DFT results

## Al6 Mo1 O12 [R3̄], +3.38% shear strain between [11-20] and [1-100]
DFT-PBEsol results
remark: doubtful
harmonic average of the effective mass of holes over crystal directions: 0.983 m₀

## Ge2 Nb1 Si2 Ti1 [F222]
DFT-PBE results
volume: 15 Å3/atom

## As [Pm-3m]
DFT-PBE results
remark: doubtful: the k-mesh, or the interpolation on it, may be too coarse
K_0: 79 GPa
observed: As (R-3m): bulk modulus = 59 GPa

## Li1 Mn1 Se1 Te1 [Cm], +3% uniaxial strain along [100]
LAK results
computed E_g: 0.0 eV

## Mo1 S1 Te1 [P3m1], +0.8% biaxial strain in the (0001) plane
PBE+D3(BJ) results
cell length a: 3.346 Å
c-axis lattice parameter: 25.64 Å
crystallographic density D_x: 6.828 g cm⁻³
average nearest-neighbour interatomic distance: 2.544 Å
shortest Mo–neighbor distance in the first coordination shell: 2.420 Å
distance from molybdenum to the furthest atom in its first coordination sphere: 2.716 Å

## SrMgFeH6 [F-43m]
DFT-PBEsol results
computed minimum direct band gap: 1.431 eV

## Mo1 S2 Se2 W1 [P3m1], +1% biaxial strain in the (0001) plane
HSE06@PBE results
computed minimum direct band gap: 2.011 eV
observed: Mo1 S2 Se2 W1 (alloy, P63/mmc): optical gap = 1.74 eV (nanostructure, UV-Vis absorbance)

## Au4 Cu3 Pd1 Sn4 [C2/m], at 6 GPa
PET-OMat-S (machine-learned potential) results
volume: 18 Å3/atom